Simulation summary

We ran r2SCANh on AlAs and found that its TO phonon at Γ is 361 cm⁻¹. Measurements on it find a zone-centre TO phonon of 361 cm⁻¹.
When thiospinel CuRh2S4 is calculated with PBE+D3, the formation energy is -0.5 eV/atom.
When cubic Laves phase NbCo2 is calculated with r2SCAN+D4, the net magnetic moment is 1.1 μB/atom.
When CuHg(SeO3)2 (No. 14) is calculated with r2SCAN+D4, the spin moment of Cu is 0.68 μB.
We ran vdW-DF2 on A15 Mo3Ga (Pm-3n) and found that its formation energy is 0.0 eV/atom. When Mo3Ga (Pm-3n) is measured, the formation enthalpy is -66.4 kJ/mol (powder, high-temperature direct synthesis calorimetry).
We ran HSE06 on K4Ge(P2S6)2 (No. 15) and found that its theoretical least direct gap is 3.42 eV.
When PbFeO(BO3) (No. 62) is calculated with revPBE+D3, Reuss's bound, as under hydrostatic pressure (remark: D3 may have made this false), the bulk modulus is 59 GPa.
We ran MS2 on Cs (No. 225) and found that its lattice constant a is 7.848 Å.
When pyrite-type ZnS2 is calculated with AM05, the theoretical least direct gap is 1.58 eV.
When altaite (PbTe) is calculated with PBE+D3, the electronic permittivity is 28.3. Experiment gives PbTe (Fm-3m) an electronic permittivity of 32.8 (low temperature).
We ran an optimally tuned hybrid with spin-orbit coupling on cubic RuSe2 (using the r²SCAN-relaxed structure) and found that its theoretical least direct gap is 0.94 eV.
We ran revPBE on InI (Cmcm) (remark: it relaxed far from the starting structure) and found that its formation energy is -0.5 eV/atom. In experiments on it, the formation enthalpy is -116 kJ/mol (298 K).
When Ca3Al2Si3O12 (Ia-3d) is calculated with revPBE+D3, the elastic constant C33 is 304 GPa, the elastic constant C44 is 97.3 GPa and the elastic constant C66 is 97.3 GPa. In experiments on it, the C44 is 104.6 GPa (grossular, garnet, single crystal, 298 K, 99 mol% grossular).
When GaN is calculated with optB88-vdW, the theoretical least direct gap is 1.75 eV. In experiments on it, the band gap is 3.39 eV (2H, direct).
When Tm2ZnS4 (No. 62) is calculated with revPBE+D3, the lattice constant a is 13.154 Å, the lattice constant b is 7.675 Å and the lattice constant c is 6.228 Å. As measured, it has a = 13.308, b = 7.769, c = 6.285 Å (diffraction, on the paper's own axes).
We ran MS2 on AgBiP2Se6 (R-3) and found that its theoretical band gap is 1.7 eV. As measured, it has a band gap of 1.4 eV (powder, 295 K, diffuse reflectance).